AgTl2GaF6 (P-3m1) by TASK => theoretical smallest valence-to-conduction band gap at the same k-point 4.958 eV
magnesium beryllium zinc telluride MgBeZn2Te4 (P3m1) by SevenNet-0 (machine-learned potential) (remark: without LO-TO splitting) => maximum zone-center phonon frequency (no LO-TO splitting) 415 cm-1
LaOBr (P4/nmm) by r2SCAN+D3(BJ)-ATM => cell volume per atom 21.4 A^3/atom; vs lab value: volume 21.07 Å³/atom (diffraction)
Be3HgS4 (P-43m) by DFT-PBEsol => electron effective mass 0.21 m_0
1T-TiSe2 by DFT (LDA) => enthalpy of formation -1.18 eV/atom
Se1 Sr4 Te3 (Cmmm), on the lattice of Ba4SeTe3 by DFT-PBEsol (remark: without LO-TO splitting) => maximum zone-center phonon frequency (no LO-TO splitting) 134 cm-1
magnesium cadmium sulfide MgCd5S6 (Cm), -1.2% biaxial strain in the (010) plane by DFT-r2SCAN => cell volume per atom 24.6 A^3/atom
chalcopyrite-ordered Ga2SbAs by DFT (LDA) => theoretical Eg 0.24 eV; vs lab value: GaAs0.5Sb0.5 (alloy, F-43m): band gap 0.81 eV
magnesium mercury zinc selenide Mg2HgZn2Se5 (I-4m2), at 1 GPa by DFT-PBEsol (remark: doubtful) => mean clamped-ion dielectric constant 7.031, direction-averaged n(0) 2.652
intermetallic Sc4HfRu (P4/mmm) by optB88-vdW => enthalpy of formation -0.24 eV/atom
intermetallic Re4CoNiSn6 (Immm) by optPBE-vdW => enthalpy of formation 0.26 eV/atom
Ba1 Se2 Te1 (P4mm) by DFT-r2SCAN => theoretical Eg 0.00 eV
Hg3 Se1 Te2 (Imm2) by DFT-PBEsol (remark: metallic, and in good metals electrons carry most of the heat; the lattice part leaves out scattering by electrons, so may be too high) => lowest optical-branch frequency at the BZ center (negative for an imaginary mode) 21.01 cm-1, mean phonon thermal conductivity κph at a temperature of 300 K 1.242 W/m·K, average κL at 300 K (isotopically pure) 1.243 W/m·K
lithium calcium cobalt hydride LiCaCoH6 (F-43m), +2% biaxial strain in the (110) plane, other dimensions held by DFT-PBEsol => lowest optical-branch frequency at the BZ center (negative for an imaginary mode) 172.8 cm-1, mean clamped-ion dielectric constant 4.477, direction-averaged n(0) 2.116
intermetallic BaPdLiIn (R3m) by DFT-r2SCAN => cell volume per atom 27.7 A^3/atom
lanthanum scandium sulfide LaScS2 (R-3m) by SevenNet-l3i5 (machine-learned potential) => enthalpy of formation -2.01 eV/atom